DFT results

| Compound | Symmetry | Case | Functional | Remark | Result | lab value |
|---|---|---|---|---|---|---|
| Ru$_6$AgCo | #10 | - | PBEsol | - | formation energy 0.3 eV atom⁻¹ | - |
| ZnHg$_3$Te$_4$ | #160 | - | LDA | - | average volume per atom 32 Å³/atom | - |
| GeTiO$_3$ | #221 | - | QSGW | - | calculated smallest direct gap 3.406 eV; median energy of optical transitions 6.037 eV | - |
| Al$_4$GaN$_5$ | #44 | on the lattice of InAl4N5 | PBEsol | - | incompressibility 154 GPa | - |
| V$_2$ZrC$_2$ | #166 | - | LDA | - | electronic DOS in a window of about ±0.2 eV centered on the Fermi energy 0.452 states/eV per atom | - |
| CdSrSCl$_2$ | #10 | - | HSE06 | - | calculated smallest direct gap 2.913 eV; hole conductivity effective mass (directional harmonic mean) 0.815 m_e | - |
| Y$_6$GeTe$_3$Se$_2$ | #12 | - | HSE06 | - | average volume per atom 27 Å³/atom | - |
| α-CdUO$_4$ | - | +3% biaxial strain in the (0001) plane | PBEsol | - | lowest zone-center optical phonon frequency (negative if imaginary) 86.09 cm^-1; average electronic part of the relative permittivity 7.144; mean long-wavelength refractive index 2.673; extraordinary minus ordinary refractive index -0.274 | - |
| Ca2CuRh3 | R-3m | - | PET-OMat-S (machine-learned potential) | - | average volume per atom 18 Å³/atom | - |
| InAlTe3 | Pm-3m | - | MS-PBEl | - | formation energy 0.1 eV atom⁻¹ | - |
| Al3Se2S | C2/m | C2/m order | SG4 | doubtful: it includes the strain energy of another functional's geometry | formation energy -0.4 eV atom⁻¹ | - |
| Zr$_4$AsSe$_5$ | #12 | -1.2% biaxial strain in the (001) plane | PBEsol | - | electronic DOS in a window of about ±0.2 eV centered on the Fermi energy 0.380 states/eV per atom; E$_{strain}$ 3.085 meV/atom; average in-plane stress (σ$_{xx}$ + σ$_{yy}$)/2 (tensile > 0) -1.841 GPa | - |
| NiCu$_3$Te$_4$ | #215 | - | PBEsol | - | calculated energy band gap 0.0 eV | - |
| GaCdPSe | #160 | - | M06-SX | - | calculated energy band gap 1.6 eV | - |
| MoCo4Al5 | P4/mmm | -1.2% biaxial strain in the (001) plane | WC | - | calculated energy band gap 0.0 eV | - |
| BaRh2Sn | P63/mmc | -2% biaxial strain in the (10-10) plane | HSE06 | - | electronic DOS in a window of about ±0.2 eV centered on the Fermi energy 0.307 states/eV per atom; E$_{strain}$ 6.979 meV/atom; average in-plane stress (σ$_{xx}$ + σ$_{yy}$)/2 (tensile > 0) -2.380 GPa | - |
| Sn$_2$NbS$_6$ | #12 | +3% uniaxial strain along [001] | LDA (VWN) | - | electronic DOS in a window of about ±0.2 eV centered on the Fermi energy 0.214 states/eV per atom | - |
| NaMgSb | P4/nmm | -1% uniaxial strain along [110] | WC | - | calculated smallest direct gap 1.152 eV | - |
| In$_3$WMn$_4$ | #123 | on the lattice of Ti4WIn3 | PBEsol | - | electronic DOS in a window of about ±0.2 eV centered on the Fermi energy 0.886 states/eV per atom; spin polarisation near the Fermi level -48.08 %; maximum local spin moment 3.396 Bohr magnetons | - |
| ZrVCN | #160 | +0.5% uniaxial strain along [0001] | PBEsol | - | average volume per atom 10 Å³/atom | - |
| Rb$_2$TeCl$_4$Br$_2$ | #139 | - | SCAN | - | hole conductivity effective mass (directional harmonic mean) 1.278 m_e | - |
| NiCuO$_2$ | #47 | +1% uniaxial strain along [010] | r2SCAN | - | average volume per atom 10 Å³/atom | - |
| Ru$_3$V$_2$Y | #123 | at 9 GPa | r2SCAN | - | average volume per atom 15 Å³/atom | - |
| CsK5P2 | P3m1 | - | PBEsol+D3(BJ) | - | formation energy -0.3 eV atom⁻¹ | - |
| CoNi3 | P-6m2 | +0.5% biaxial strain in the (0001) plane | r2SCAN+rVV10 | - | magnetic moment per atom 1.0 μ_B/atom | unstrained CoNi3 (alloy, Fm-3m): saturation moment per atom 0.9625 μB (magnetic induction) |
| ZnSnPbSe$_3$ | #107 | - | PET-OMAD-S (machine-learned potential) | - | average volume per atom 25 Å³/atom | - |
| Si$_8$C$_2$SnGe$_5$ | #42 | +2.25% shear strain between [100] and [010] | r2SCAN | - | electronic DOS in a window of about ±0.4 eV centered on the Fermi energy 0.098 states/eV per atom; E$_{strain}$ 1.472 meV/atom; stress in shear 1.125 GPa | - |
| ZnCu | #59 | - | WC | doubtful | avg. Fermi velocity v$_F$ 11.31 10⁵ m/s | - |
| AcLaBa$_2$O$_4$Cl$_2$ | #38 | - | B3LYP | - | calculated energy band gap 4.8 eV | - |
| Sn$_2$CoFe$_4$ | #166 | - | PBEsol | - | formation energy 0.0 eV atom⁻¹ | - |
| LiNiAs | #216 | - | PBEsol | - | elastic stiffness c44 34.03 GPa; ν$_H$ 0.348; v$_L$ (polycrystal) 4.971 km/s; speed of sound (shear waves, polycrystal) 2.397 km/s; elastic-constant Debye temperature T$_D$ 334.5 K | - |
| Zr$_2$HfS$_6$ | #162 | on the lattice of HfTi2S6 | r2SCAN+D3(BJ) | - | elastic stiffness c33 79.06 GPa; elastic stiffness c44 17.31 GPa; ν$_H$ 0.260 | - |